Computed values

Ti6W5Al (space group Immm), +3% uniaxial strain along [100] by EAM (force field) → volume 17.0 Å³/atom
Cd3Be2Se4Te (space group Imm2) by r²SCAN → energy of formation -0.70 eV/atom
tetragonal copper aluminum disulfide (space group P4_2/m, no. 84), on the lattice of CuAlSe2 by r²SCAN → calculated smallest direct gap 3.597 eV; vs measured: unstrained CuAlS2 (I-42d): band gap 3.49 eV (300 K, optical)
cubic Y-Ga compound YGa3 (space group Pm-3m, no. 221) by WC → density of states within about 0.2 eV of the Fermi level 0.411 states/eV per atom, mean Fermi velocity 7.579 10⁵ m/s
tetragonal chromium(II) selenide (space group I-4m2, no. 119) by r²SCAN → volume 21.5 Å³/atom; vs measured: CrSe (P63/mmc): volume 17.69 Å³/atom (diffraction)
TaPt6Sn (space group P4/mmm) by PET-OMat-S (machine-learned potential) → energy of formation -0.54 eV/atom
monoclinic lithium copper bismuth sulfide (Li2CuBiS4) (space group Pc, no. 7) by GGA-PBEsol → volume 21.6 Å³/atom
TiNiSi4 (space group F222) by HSE → energy of formation -0.16 eV/atom
trigonal vanadium tin platinum sulfide (VSn2PtS8) (space group P-3m1, no. 164), on the lattice of VSn2PtSe8 by rev-vdW-DF2 → net moment 0.08 μB/atom
Ti3Fe4Ga (space group P4/mmm), +3% biaxial strain in the (001) plane by r²SCAN → strain normal to the (001) plane -1.579 %
hexagonal rubidium potassium lithium phosphide (RbKLiP) (space group P6_3mc, no. 186) by r²SCAN (remark: doubtful: it relaxed to a cell whose proportions differ from the given one's by over 8%) → hole mass (harmonic mean over directions) 1.083 m_e
Mg2LaTaO6 (space group R-3), +3% uniaxial strain along [11-20] by r²SCAN → energy relative to the unstrained cell 7.723 meV/atom, uniaxial stress, positive in tension 6.643 GPa
triclinic C4H5N3O2 (space group P1, no. 1), at 4 GPa by HSE12 → calculated band gap 3.30 eV
RuIrCuZn (space group F-43m), on the lattice of FeIrCuZn by GGA-PBEsol (remark: doubtful: the average over energy may be far from the value at the Fermi level itself, and can even change the other way) → density of states within about 0.2 eV of the Fermi level 0.838 states/eV per atom
NbMn3Pd12 (space group P4/mmm) by SevenNet-0 (machine-learned potential) → volume 15.4 Å³/atom
PbSiAs2 (space group I-42d), on the lattice of CdSiAs2 by MS1 → density of states within about 0.2 eV of the Fermi level 0.242 states/eV per atom